First-principles data

compound & symmetry & case & theory & result & expt. \\
\hline
C4S6 & P21/c & -3% biaxial strain in the (010) plane & rVV10 & volume per atom 19 A^3/atom & unstrained C4S6 (P21/c): volume = 19.62 Å³/atom (293 K, diffraction) \\
Cr2Mn3Al & P4/mmm & - & r2SCAN & lattice parameter along the a axis 2.807 Å; lattice constant c 8.524 Å; calculated density 7.316 g/cc; mean nearest-neighbour (NN) spacing 2.395 Å; shortest Mn nearest-neighbour distance 2.347 Å; longest Mn bond length in the first coordination shell 2.807 Å & - \\